We ran DFT (PBE) on Ce2TaPO8 (Cm) and found that its net magnetization is 0.2 μB/atom.

We ran DFT (r2SCAN) on a two-dimensional crystal of CdCoBr4 (ε_biax = +2% in plane) and found that its net magnetization is 0.5 μB/atom.

When InCoF4 (P-43m) (at the lattice parameters of InTiF4) is calculated with DFT (LDA), the net magnetization is 0.7 μB/atom.

We ran DFT (LDA) on RuCo2Cu (Cm) (under biaxial strain of -3% in the (100) plane) and found that its net magnetization is 0.7 μB/atom.

When Fe3Mn2Ni (P4/mmm) is calculated with WC, the net magnetization is 1.5 μB/atom.

When Co (cobalt) (Fm-3m) is calculated with DFT (PBEsol), the net magnetization is 1.6 μB/atom. Experiment gives it a saturation moment per atom of 1.7 μB (close-packed cubic).

When VMo2Mn6Ni3 (R-3m) is calculated with DFT (PBE), the net magnetization is 0.6 μB/atom.

When CrFeV2O8 (C2/m) is calculated with PBE+U, the net magnetization is 0.2 μB/atom.

We ran RPBE on VMoSeTe3 (P-3m1) (on the lattice of WMoSeTe3) and found that its net magnetization is 0.2 μB/atom.

When CrH2 (Fm-3m) is calculated with DFT (r2SCAN) (remark: not the ground state), the net magnetization is 1.1 μB/atom.

When CuCo (P-3m1) (at the lattice parameters of RhCo) is calculated with DFT (PBE), the net magnetization is 0.0 μB/atom.

We ran vdW-DF2 on CrNbS2Se2 (P2/m) (+1.2% uniaxial strain along [010]) and found that its net magnetization is 0.4 μB/atom.

When TiCo2Al (P4/mmm) (under biaxial strain of +3% in the (110) plane) is calculated with PBE+D2, the net magnetization is 0.2 μB/atom. Experimentally, unstrained TiCo2Al (L2_1, Fm-3m) has a saturation moment per atom of 0.175 μB.

We ran DFT (PBE) on zircon-type gadolinium vanadate (under biaxial strain of +2% in the (001) plane) and found that its net magnetization is 1.2 μB/atom.

When SbVS4 (P63/mmc) (at the lattice parameters of SbVSe4) is calculated with vdW-DF-C09, the net magnetization is 0.2 μB/atom.

We ran DFT (PBE) on IrCo3 (Pm-3m) and found that its net magnetization is 1.3 μB/atom.

When Gd2O3 (gadolinia) (P-4m2) is calculated with HSEsol, the net magnetization is 2.8 μB/atom.

We ran BLYP on Fe3CoB4 (Pm) (+2% axial strain in the [001] direction) and found that its net magnetization is 0.5 μB/atom.

When MnP-type iron monophosphide (under biaxial strain of +1% in the (010) plane) is calculated with vdW-DF-C09, the net magnetization is 0.0 μB/atom.

We ran DFT (r2SCAN) on CsRbMn2F10 (Pmc21) and found that its net magnetization is 0.4 μB/atom.

We ran DFT (r2SCAN) on MnSnTa2O8 (C2/m) (under biaxial strain of +2.4% in the (100) plane) and found that its net magnetization is 0.4 μB/atom.

When FeCo2WO6 (P1) is calculated with DFT (r2SCAN), the net magnetization is 1.0 μB/atom.

We ran PBE+U on EuNi5As3 (Cmcm) and found that its net magnetization is 0.8 μB/atom. In the lab, it shows a saturation moment per atom of 0.82 μB (orthorhombic LaCo5P3-type, in a saturating field, isothermal magnetisation).

When CeCu2Ge2 (I4/mmm) is calculated with AM05, the net magnetization is 0.1 μB/atom.